Gd2NaCsS4 in R-3m, No. 166 / r2SCAN+rVV10 / bulk modulus 48 GPa
In4As3Te in I-42m, (213) surface / r2SCAN+rVV10 / surface energy 0.5 J/m2
SrBa2C4N2 in P21/c, No. 14, temperature: 900, bands: hse06, carriers: electrons, doping: 19 / AMSET without the carriers' screening of phonons (r2SCAN's bands fitted to HSE06's, with spin-orbit coupling) / mobility of electrons at 900 K by AMSET 2 cm²/(V s) / mobility of electrons at 900 K by AMSET along the second-best axis 2 cm²/(V s) / share of polar phonons in the pure crystal's scattering of electrons at 900 K 98 % / rate at which polar phonons scatter electrons in the pure crystal at 900 K 860.8 per ps / mobility with 10¹⁹ electrons per cm³ at 900 K by AMSET 2 cm²/(V s) / conductivity with 10¹⁹ electrons per cm³ at 900 K by AMSET 3 S/cm
AgCaI3 in C2/c, No. 15 / DFT (r2SCAN) / net magnetic moment 0.0 μB/atom
PbSn2PoTe2 in Pnma, (310) surface / r2SCAN+rVV10 / surface energy 0.3 J/m2
NbAs in I41md / DFT (r2SCAN) / density 7.92 g/cm³ / energy above competing phases -107 meV/atom / cohesive energy 5.44 eV/atom / states at Fermi level 0.06 per eV per atom; vs lab value: density = 7.93 g/cm³ (tetragonal)
PtSiS in P213 / TASK / computed excess of the least direct gap over the band gap in TASK 0.28 eV
Ag3Sn2Si3P6 in I-43m / r2SCAN+rVV10 / volume 20 Å³/atom; vs lab value: volume = 19.60 Å³/atom (diffraction)
OsFeCa2O6 in P21/c, No. 14 / a learned potential, harmonic, on a structure that the potential relaxed and DFT didn't / lowest optical phonon at Γ (negative if imaginary) by a learned potential 67 cm⁻¹ / highest phonon at Γ without the LO shift by a learned potential 788 cm⁻¹ / lowest phonon among the waves that double the cell (negative if imaginary) by a learned potential 39 cm⁻¹ / most imaginary phonon (negative, or 0 if there is none) by a learned potential 0 cm⁻¹ / top of the phonon spectrum by a learned potential 788 cm⁻¹ / mean phonon frequency by a learned potential 340 cm⁻¹
Ru2MnTa in Fm-3m, No. 225 / DFT (r2SCAN) / largest atomic moment 3.83 μB / magnetisation 0.00 T / size of the spin polarisation at Fermi level 0.00 % / lead of parallel spins over the best other order -9 meV per magnetic atom
β-TiAl2O5 in Cmcm, No. 63, temperature: 300 / hybrid DFT (HSE06) / lattice thermal conductivity along c at 300 K by the Boltzmann equation in HSE06 12.41 W/(m K); vs lab value: thermal conductivity = 2 W/(m K) (orthorhombic, ceramic, 293 K)
Sc2SnS5 in C2/m, temperature: 300 / DFT (r2SCAN) / lattice thermal conductivity in its best direction at 300 K by the Boltzmann equation in r2SCAN 8.71 W/(m K) / mean lattice thermal conductivity with one isotope of each element at 300 K by the Boltzmann equation in r2SCAN 4.98 W/(m K) / share of the heat-carrying phonons' scattering that is by four-phonon collisions at 300 K by the Boltzmann equation in r2SCAN 6.8 % / free path beyond which half of the heat is carried at 300 K by the Boltzmann equation in r2SCAN 40.8 nm / lattice thermal conductivity along a at 300 K by the Boltzmann equation in r2SCAN 2.09 W/(m K) / lattice thermal conductivity along b at 300 K by the Boltzmann equation in r2SCAN 8.71 W/(m K)